r²SCAN+rVV10 run on hexagonal graphite (carbon), +1.5% biaxial strain in the (0001) plane finished: theoretical band gap = 0.0 eV [observed: unstrained C (graphite, P63/mmc): band gap 0.0 eV (0 K)]
GGA-PBEsol run on NiCuSn in P3m1 finished: bulk resistivity × MFP, basal plane = 8.006 10⁻¹⁶ Ω m², ρλ along the c-axis = 8.827 10⁻¹⁶ Ω m²
r2SCAN meta-GGA run on P-AlTi3C, -2.25% biaxial strain in the (001) plane finished: ρλ along the c-axis = 12.89 10⁻¹⁶ Ω m², strain energy E_s = 18.52 meV atom⁻¹, mean biaxial stress (tension positive) = -9.450 GPa
GGA-PBEsol run on hexagonal tantalum diboride finished: elastic constant C13 = 212.2 GPa, elastic constant C33 = 479.3 GPa, elastic constant C44 = 235.1 GPa, directionally averaged bare plasma frequency = 9.228 eV, Drude ħω_p (ab-plane component) = 9.114 eV, bare c-axis plasma frequency ω_p,c = 9.450 eV
vdW-DF-cx run on cubic IrMoWTa in #216 finished: heat of formation = -0.1 eV atom⁻¹
GGA-PBEsol run on vacancy-ordered double perovskite caesium hexachloroplatinate in #225 finished: volume per atom = 29 Å³ per atom [observed: volume 29.35 Å³/atom (diffraction)]
HSE06 hybrid DFT run on tetragonal lead titanium oxide, -2.4% biaxial strain in the (001) plane finished: theoretical band gap = 3.0 eV
MACE-MPA-0 (machine-learned potential) run on NbTa2VC4 in P4/mmm finished: lowest zone-centre optic mode frequency (negative when imaginary) = 117.4 cm^-1